First-principles data

EAM (force field) gives Co4Pd (space group No. 71) a mean atomic volume of 12 Å³/atom.
PET-OMAD-S (machine-learned potential) predicts that ordered Hf0.5Zr0.5O2 (space group No. 119) has a mean atomic volume of 14 Å³/atom.
PET-MAD-S 1.6 (machine-learned potential) gives Zr2CSn MAX phase a mean atomic volume of 18 Å³/atom.
PBEsol gives YInAl2N4 (space group No. 10) a mean atomic volume of 11 Å³/atom.
PET-OMAD-S (machine-learned potential) gives KNbH3 (space group No. 221) (+1% (111) biaxial strain) a mean atomic volume of 12 Å³/atom.
PBEsol predicts that W3Mo5 (space group C2) (-1.2% biaxial strain in the (001) plane) has a mean atomic volume of 15 Å³/atom.
PBE gives Cd4SSe2Te (space group No. 156) (+0.5% (0001) biaxial strain) a mean atomic volume of 30 Å³/atom.
PBE predicts that Lu4Ho8Co3Pb2 (space group No. 139) has a mean atomic volume of 26 Å³/atom.
LDA predicts that L10 CoPd has a mean atomic volume of 12 Å³/atom.
When NaTiS2 (R-3m) is measured, the volume is 17.87 Å³/atom (diffraction). PBEsol gives NaTiS2 (space group No. 166) a mean atomic volume of 18 Å³/atom.
LDA predicts that WSeTe (space group P-3m1) has a mean atomic volume of 22 Å³/atom.
In the lab, TiN (Fm-3m) shows a volume of 9.51 Å³/atom (diffraction). LDA predicts that rock-salt TiN (space group Fm-3m) has a mean atomic volume of 9 Å³/atom.